{"compound": "Cl2 Nb1 P2 Sc1", "space_group": "Pm", "method": "r2SCAN", "calculated bandgap [eV]": 0.00}
{"compound": "InGaSeS", "space_group": "P3m1", "system": "at 2 GPa", "method": "PET-OMat-S+D3(BJ) (machine-learned potential)", "atomic volume [Å³/atom]": 24.0}
{"compound": "LiBiO3", "space_group": "R-3", "method": "MACE-MPA-0 (machine-learned potential)", "atomic volume [Å³/atom]": 13.0}
{"compound": "Hf1 N6 Ti5", "space_group": "P-6m2", "system": "in the unit cell of HfZr5N6", "method": "r2SCAN", "mean density of states in a window of roughly ±0.4 eV centred on E_F [states/eV per atom]": 0.469}
{"compound": "In1 O4 Tl1 Zn1", "space_group": "R3m", "method": "PBE", "G_Hill [GPa]": 34.69, "polycrystalline Young's modulus (Hill) [GPa]": 95.08, "C11 [GPa]": 179.7, "C12 [GPa]": 118.2, "C13 [GPa]": 86.57, "C33 [GPa]": 164.9}
{"compound": "As1 F1 K4", "space_group": "R-3m", "method": "PBE+D3(BJ)", "hole effective mass m_h* harmonically averaged over directions [m₀]": 1.357}
{"compound": "Mo1 N1 Ti1", "space_group": "I-4m2", "system": "-0.8% (001) biaxial strain", "method": "r2SCAN", "atomic volume [Å³/atom]": 11.8}
{"compound": "Mn2 Ni5 Pt1", "space_group": "Pmmm", "method": "WC", "magnetization M [μ_B/atom]": 1.10}
{"compound": "As1 Se3 Tl3", "space_group": "R3m", "system": "-1% (10-10) biaxial strain", "method": "PBE", "atomic volume [Å³/atom]": 31.2, "measured": "unstrained As1 Se3 Tl3 (R3m): volume 28.50 Å³/atom (diffraction)"}
{"compound": "hexagonal La2O2S", "space_group": "P-3m1", "system": "+2.4% biaxial strain in the (10-10) plane", "method": "PBE", "hole effective mass m_h* harmonically averaged over directions [m₀]": 1.354, "E_strain [meV per atom]": 11.59, "average of the two in-plane principal stresses (tension taken as positive) [GPa]": 3.693}
{"compound": "Ruddlesden-Popper Sr2TiO4", "space_group": "I4/mmm", "method": "RPBE", "calculated bandgap [eV]": 2.09, "measured": "optical gap 3.46 eV (from a Tauc plot for an indirect gap, at an unstated temperature, by diffuse reflectance, on a powder)"}
{"compound": "Ge1 Ru4 Si3", "space_group": "R3", "system": "ε = +1.5% along [0001], all other strain components zero", "method": "GW (G0W0 from PBE)", "remark": "doubtful: the step to a band edge, which was taken from another method's bands, may not hold here", "calculated bandgap [eV]": 0.27}
{"compound": "Fe5Ni", "space_group": "P-3m1", "method": "MACE-MPA-0 (machine-learned potential)", "atomic volume [Å³/atom]": 11.8}
{"compound": "S1 Se1 Te1 Zn3", "space_group": "Cm", "system": "uniaxially strained by -1.6% along [010]", "method": "MACE-MPA-0 (machine-learned potential)", "E_strain [meV per atom]": 1.327, "uniaxial stress (tension positive) [GPa]": -1.101}
{"compound": "Ga3 In5 Te8", "space_group": "C2", "system": "-0.8% (100) biaxial strain", "method": "PET-OMAD-S (machine-learned potential)", "E_strain [meV per atom]": 0.657, "average of the two in-plane principal stresses (tension taken as positive) [GPa]": -0.468}
{"compound": "Ga3 O6 Sc1", "space_group": "R3", "system": "R3-type order, 39% pairs of dissimilar atoms", "method": "PBEsol", "formation energy [eV/atom]": -2.35}
{"compound": "Al5 Ga1 N3 P3", "space_group": "Cm", "method": "MACE-MPA-0 (machine-learned potential)", "lowest ω_opt(Γ) (< 0 if imaginary) [1/cm]": 79.21}
{"compound": "GeMo3C3Sn", "space_group": "P3m1", "method": "WC", "mean density of states in a window of roughly ±0.2 eV centred on E_F [states/eV per atom]": 0.516}
{"compound": "C1 Hf1 Si1 V1", "space_group": "R3m", "system": "pressurized to 20 GPa", "method": "PBEsol", "remark": "doubtful: the average over energy may be far from the value at the Fermi level itself, and can even change the other way", "mean density of states in a window of roughly ±0.2 eV centred on E_F [states/eV per atom]": 0.671}
{"compound": "Mg1 O3 Zn2", "space_group": "Cmc21", "method": "LDA+U", "electron effective mass [m₀]": 0.27}
{"compound": "Cd1 S1", "space_group": "P63mc", "system": "in the unit cell of CdSe", "method": "Stillinger-Weber (force field)", "C44 [GPa]": 33.64, "Poisson's ratio (Voigt–Reuss–Hill average)": 0.182, "v_L (polycrystal) [km/s]": 4.625, "polycrystalline transverse sound velocity [km/s]": 2.885, "elastic Debye temperature θ_D [K]": 312.9, "measured": "unstrained Cd1 S1 (P63mc): Poisson's ratio 0.38, longitudinal speed of sound 4.5 km/s (single crystal, 300 K, piezoelectrically active mode), transverse speed of sound 1.76 km/s, Debye temperature 219 K; unstrained Cd1 S1 (wurtzite, P63mc): C44 15 GPa (300 K)"}
{"compound": "Ag1 Sb1 Se2", "space_group": "P4/mmm", "system": "uniaxially strained by +1.5% along [110]", "method": "r²SCAN+D4", "calculated bandgap [eV]": 0.00, "measured": "unstrained Ag1 Sb1 Se2 (Fm-3m): band gap 0.58 eV (298 K)"}
{"compound": "orthorhombic tridymite (SiO2)", "space_group": "C2221", "system": "+3% uniaxial strain along [010]", "method": "PBEsol", "atomic volume [Å³/atom]": 15.7, "measured": "unstrained SiO2 (C2221): volume 15.08 Å³/atom (diffraction)"}
{"compound": "In3GaSb4", "space_group": "P3m1", "method": "PBEsol", "atomic volume [Å³/atom]": 33.1}